## GaTa₃N (Cmcm)
r2SCAN results
computed band gap: 0.0 eV

## Hg₂MgSe₃ (Cc)
HSE06 results
computed band gap: 1.0 eV

## Sb₈Te₉ (R3̄m)
HSE06 results
remark: without spin-orbit coupling
computed band gap: 0.1 eV

## Ba₂NiO₆H₆ (P2₁/c)
r2SCAN+U results
computed band gap: 4.2 eV

## GaHgON (Pca2₁)
HSE06 results
computed band gap: 1.9 eV

## VMnLiF₆ (P4₂nm)
HSE06 results
computed band gap: 3.7 eV

## Sc2SiO5 (P21/c)
HSE06 results
computed band gap: 6.0 eV

## FePO4 (Imma)
r2SCAN+U results
computed band gap: 2.6 eV

## MoTa₂ (I4/mmm)
r2SCAN+rVV10 results
computed band gap: 0.0 eV

## Cs3B3Se10 (P-1)
HSE06 results
computed band gap: 2.7 eV

## P₄O₃ (Pnma)
HSE06+D3 results
computed band gap: 2.9 eV

## SnIn₂Te (I4̄2d)
HSE06+D3 results
computed band gap: 0.5 eV

## AlInZn₃O₆ (R3m)
HSE06 results
computed band gap: 3.1 eV

## V₂CaO₆ (C2/m)
HSE06 results
computed band gap: 4.4 eV

## Ti₂La₂O₇ (C2/m)
DD-r2SCANH with spin-orbit coupling results
computed band gap: 6.9 eV
experiment: Ti2La2O7 (monoclinic perovskite, P21): band gap = 3.8 eV

## zinc-blende GeSi
HSE06 results
computed band gap: 1.1 eV
experiment: Si0.5Ge0.5 (alloy, amorphous): optical gap = 1.43 eV (film, hydrogenated a-Si,Ge:H, about 50 at.% Ge, magnetron sputtered, Tauc plot)

## PbMg₂N (P3̄m1)
HSE06 results
computed band gap: 0.0 eV

## powellite (MoCaO₄)
HSE06 results
computed band gap: 4.9 eV
experiment: band gap = 3.87 eV (powder, optical band gap)

## K2TbCl5 (Pnma)
r2SCAN results
remark: 4f levels left out
computed band gap: 5.5 eV

## TiV6Mo5 (Cmmm)
r2SCAN+rVV10 results
computed band gap: 0.0 eV

## Sn₄Au₄Rb (P4₂/nmc)
r2SCAN+rVV10 results
computed band gap: 0.0 eV

## calcite-type AlBO₃
HSE06 results
computed band gap: 8.0 eV

## Ta₂Ca₄O₉ (P3̄c1)
HSE06 results
computed band gap: 6.3 eV

## beta-PbO (Pbcm)
rev-vdW-DF2 results
computed band gap: 2.0 eV
experiment: band gap = 2.5 eV (orthorhombic beta)